* Ga2InP3 [P3m1, trigonal], (11-20) facet, 3.9 Å slab: PET-OMat-S (machine-learned potential) surface energy 0.50 J/m2
* alpha-GeSe [Pnma, orthorhombic], two-dimensional crystal, 3L: rev-vdW-DF2 calculated band gap 0.90 eV; vs experiment: GeSe (Pnma): band gap = 1.26 eV (nanostructure, 4 layers, diffuse reflectance)
* D022-Ga3Ti, (100) facet, 3.8 Å slab: DFT (LDA) density of states within about 0.2 eV of the Fermi level 0.850 states/eV per atom
* NiSi2 [Fm-3m, cubic], (111) facet, 9.4 Å slab: DFT-PBEsol work function 4.54 eV; vs experiment: NiSi2 (Fm-3m): work function = 5.03 eV
* Hf2TiSnS8 [P2/m], sheet, 2 layers: hybrid DFT (HSE06) calculated band gap 1.21 eV
* ordered WS1.5Se0.5 [R3m, rhombohedral], F-on-S substitution (site 1 of 3), 1/12 substitution: PBE+D3(BJ) (remark: doubtful) net spin moment of the cell 0.129 μB, largest spin moment on one atom 0.029 μB
* GaAg2 [P-62m, hexagonal], (10-10) facet, 6.8 Å slab: DFT-PBE work function 4.47 eV
* ordered Hg0.25Zn0.75Te [P3m1, trigonal], neutral Hg-on-Zn antisite defect (site 1 of 3), 32-atom simulation cell, with respect to the elemental phases: PET-OMat-S (machine-learned potential) formation energy 0.68 eV
* ordered Hf0.5Ti0.5Te2 [P-3m1, trigonal]: r2SCAN+rVV10 density of states within about 0.4 eV of the Fermi level 0.320 states/eV per atom
* ordered Ge0.375Si0.625 [P3m1, trigonal], neutral Si vacancy (site 4 of 5), 32-atom simulation cell: DFT-PBE mean outward shift of the defect site's first shell of neighbours 0.405 Å, largest shift of a host atom 0.704 Å
* 2H-WS2 [P63/mmc], Nb substituting for W, 1 in 8: PBE+D3(BJ) substitution energy -0.68 eV
* beta-MoB2, neutral Mo vacancy, 24-atom cell, B-rich growth conditions: DFT-PBEsol formation energy 2.31 eV
* Hf2ZrS4Se2 [C2/m]: DFT (LDA) formation energy -1.58 eV/atom
* HfNiSi4 [R-3m], (11-20) surface, 5.5 Å film: optB88-vdW work function 4.51 eV
* AgHf2 [I4/mmm, tetragonal], (001) facet, 11.8 Å slab: DFT-PBE density of states within about 0.2 eV of the Fermi level 1.425 states/eV per atom
* SrS, (001) film, about 9 Å thick: DFT (LDA) lattice constant a 4.179 Å, mean distance to the nearest neighbour 2.928 Å, height between the outermost atoms 5.905 Å
* ordered InSe0.75S0.25 [Pmn2_1, orthorhombic], two-dimensional crystal, 2L: PBE+D3(BJ) calculated smallest direct gap 1.197 eV
* FeCrO3 [R-3, rhombohedral], neutral Cr vacancy, 40-atom simulation cell, with respect to the elemental phases: r2SCAN+rVV10 formation energy 6.89 eV
* CSi3 [P3m1, trigonal], (11-20) facet, 10.1 Å slab: WC work function 4.60 eV
* corundum-type Ga2O3, neutral O vacancy, 40-atom cell, O-rich growth conditions: DFT (LDA) (remark: doubtful: it includes the strain energy of another functional's geometry) formation energy 5.33 eV
* VWN2 [Imm2], (100) surface, 7.0 Å film: PET-OMat-S (machine-learned potential) surface energy 2.62 J/m2
* Zr2Hf2Ba4S11O [I4/mmm, tetragonal]: DFT-PBE mean electron effective mass 0.25 m_e
* As2Se3 [P21/c], sheet, 1 layer: HSE06@PBE calculated smallest direct gap 2.437 eV; vs experiment: bulk As2Se3 (phase not stated): smallest direct gap = 2.2 eV (single crystal, optical absorption and photoconduction)
* ordered Ge0.5Si2.5N4 [Pm, monoclinic], neutral Si vacancy (site 3 of 5), 28-atom simulation cell, with respect to the elemental phases: MACE-MPA-0 (machine-learned potential) formation energy 10.19 eV
* ordered NbWS0.5Se3.5 [Pm, monoclinic], As-on-Se substitution (site 7 of 7), 1/14 substitution: GFN1-xTB (tight binding) density of states within about 0.4 eV of the Fermi level 0.661 states/eV per atom
* NiCo4Si10 [C2/m, monoclinic], neutral Ni-on-Si antisite defect (site 1 of 5), 45-atom simulation cell, with respect to the elemental phases: MACE-MPA-0 (machine-learned potential) formation energy 0.71 eV
* TiP-type HfAs [P6_3/mmc, hexagonal], (11-20) facet, 7.5 Å slab: DFT-PBEsol density of states within about 0.2 eV of the Fermi level 0.536 states/eV per atom
* PbBrI [R3m, rhombohedral], two-dimensional crystal, 3L: rev-vdW-DF2 (remark: doubtful) ionization energy 6.96 eV
* ZrSi2 [Fddd], Ge substituting for Si, 1 in 24: DFT-PBEsol density of states within about 0.4 eV of the Fermi level 0.352 states/eV per atom
* ordered Al0.25In0.75P [P-43m, cubic]: DFT-PBE lattice constant a 5.839 Å
* Ge3N4 [P31c, trigonal], neutral N vacancy (site 4 of 4), 28-atom cell, N-rich growth conditions: PET-OMat-S (machine-learned potential) formation energy 2.43 eV
* Nb2O5, neutral Nb vacancy (5-fold site) in a sheet, 28-atom simulation cell: DFT-PBEsol height between the outermost atoms 7.891 Å, mean outward shift of the defect site's first shell of neighbours 0.540 Å, largest shift of a host atom 2.228 Å